DFT results

| Crystal | Symmetry | Case | Functional | Remark | Electron band mass [m_e] | observed |
|---|---|---|---|---|---|---|
| Cd2SnMgSe4 | Pmm2 | - | DFT-PBE | - | 0.32 | - |
| ZrSn2GeSi2N8 | Pm | -3% uniaxial strain parallel to [001] | DFT (LDA) | - | 0.31 | - |
| InB2N2P | Cm | - | rVV10 | - | 0.38 | - |
| Cu2InAlO4 | P-31m | - | revPBE+D3 | - | 0.50 | - |
| K2SeBr6 | Fm-3m | +2.25% biaxial (001) strain at constant perpendicular cell length | DFT-PBEsol | - | 0.34 | - |
| tetragonal PbTiO3 | P4mm | -1.5% uniaxial strain along [110] | GLLB-SC | doubtful | 1.27 | - |
| Ga2SeS | P6_3mc | +1.5% biaxial (0001) strain at constant perpendicular cell length | revPBE+D3 | - | 0.15 | - |
| β-tridymite SiO2 | P63/mmc | - | DFT-PBEsol | - | 0.59 | SiO2 (amorphous): electron mass 0.5 m_e (film, tunnelling effective mass, thermally grown thin oxide, Fowler-Nordheim tunnelling) |
| 3R-MoSe2 | - | (0001) in-plane biaxial strain of +0.75% | LDA (VWN) | - | 0.58 | MoSe2 (1H monolayer, P63/mmc): electron mass 0.8 m_e (monolayer, temperature dependence of Shubnikov-de Haas oscillation amplitude) |
| cubic Cs2AgSbCl6 | - | +5.4% [110]/[001] shear strain | TPSS | - | 0.36 | - |
| Al4As3Sb | Pmm2 | - | PBEsol+D3 | - | 0.21 | - |
| ScB5N6 | P-62m | lattice parameters set to AlB5N6 values | DFT (LDA) | - | 0.71 | - |